r²SCAN gives ordered Ge₀.₅Si₀.₅O₂ in P2/c, monoclinic a cell volume per atom of 8.4 Å3/atom.

r²SCAN predicts that Mg₄RhZn in I422, tetragonal has a cell volume per atom of 18.5 Å3/atom.

r2SCAN+rVV10 gives ZnIn₂S₄ in R3m, rhombohedral a cell volume per atom of 22.7 Å3/atom. Experiment gives ZnIn2S4 (R3m) a volume of 22.90 Å³/atom (diffraction).

r²SCAN gives BeZr₆I₁₂ in R-3, rhombohedral a cell volume per atom of 34.4 Å3/atom.

HSEsol gives Hf3Ni3Sb4 in I-43d a cell volume per atom of 17.9 Å3/atom.

r²SCAN gives Mn2BeB in Amm2 a cell volume per atom of 9.2 Å3/atom.

r²SCAN predicts that ordered Mg₀.₇₅Cd₀.₂₅Se₀.₁₂₅S₀.₈₇₅ in P3m1, trigonal has a cell volume per atom of 23.8 Å3/atom.

r2SCAN+rVV10 gives In₃As₂P in Imm2, orthorhombic a cell volume per atom of 27.2 Å3/atom.

r2SCAN+rVV10 gives LiOH in P4/nmm, tetragonal a cell volume per atom of 8.5 Å3/atom. In the lab, LiOH (P4/nmm) shows a volume of 9.08 Å³/atom (diffraction).

r²SCAN gives La₃Al₄O₇ in I4/mmm, tetragonal a cell volume per atom of 12.9 Å3/atom.

optB86b-vdW gives Pt3Zn2Ga in P4/mmm a cell volume per atom of 14.5 Å3/atom.

r²SCAN predicts that La2PtP2 in Pnma has a cell volume per atom of 24.3 Å3/atom.

r²SCAN gives WFe2B2 in Cmmm a cell volume per atom of 9.6 Å3/atom.

r2SCAN+rVV10 predicts that LiMg₄Cu₄Ge₄ in Pmm2, orthorhombic has a cell volume per atom of 15.8 Å3/atom.

r²SCAN predicts that Zr₂Nb₃C₄O in R-3m, rhombohedral has a cell volume per atom of 11.8 Å3/atom.

r²SCAN gives LiGaO₂ in Cm, monoclinic a cell volume per atom of 10.6 Å3/atom. Experiment gives LiGaO2 (Pna21) a volume of 10.75 Å³/atom (diffraction).

HSE06+D3 predicts that TlInSe₂ in R-3m, rhombohedral has a cell volume per atom of 25.7 Å3/atom. Experiment gives TlInSe2 (I4/mcm) a volume of 27.90 Å³/atom (diffraction).

r²SCAN gives Cu₄AlS₅ in I-4, tetragonal a cell volume per atom of 17.8 Å3/atom.

GGA-PBEsol gives Hf₂Ta₂N₃ in I4/mmm, tetragonal a cell volume per atom of 12.2 Å3/atom.

vdW-DF-cx gives Re₂PS₄I₂ in P-1, triclinic a cell volume per atom of 27.1 Å3/atom.

r2SCAN+rVV10 gives Lu₃Cu₃Sb₄ in I-43d, cubic a cell volume per atom of 20.8 Å3/atom.

r2SCAN+U gives Lu3Cu6ScIn2O12 in C2/m a cell volume per atom of 14.0 Å3/atom.

HSE predicts that GeOCl₂ in Pna2₁, orthorhombic has a cell volume per atom of 32.4 Å3/atom.

HSE gives SrLaNb₂O₃N₃ in Pmc2₁, orthorhombic a cell volume per atom of 13.3 Å3/atom.

HSE predicts that monoclinic ZnMoO₄ has a cell volume per atom of 11.0 Å3/atom. When ZnMoO4 (P-1) is measured, the volume is 14.27 Å³/atom (diffraction).

r2SCAN+rVV10 predicts that Ca(IO3)2 in P21 has a cell volume per atom of 15.5 Å3/atom. In experiments on Ca(IO3)2 (P21/c), the volume is 15.66 Å³/atom (diffraction).

r²SCAN gives NaCaTi₂W₂FeCo₃As₆ in Pm, monoclinic a cell volume per atom of 17.2 Å3/atom.

r2SCAN0 predicts that Rb₂KBa₂W₂O₈(AsO₄) in P-1, triclinic has a cell volume per atom of 20.5 Å3/atom.

r2SCAN+U gives CrHfSbO₆ in P4₂nm, tetragonal a cell volume per atom of 11.4 Å3/atom.

r2SCAN+U+rVV10 gives Cu(BF₄)F in P2₁/c, monoclinic a cell volume per atom of 11.8 Å3/atom.

GGA-PBEsol gives Hf₂O in P-31m, trigonal a cell volume per atom of 15.0 Å3/atom.

r2SCAN+D3 predicts that CaNd₂Te₈Se₂ in P-4m2, tetragonal has a cell volume per atom of 30.4 Å3/atom.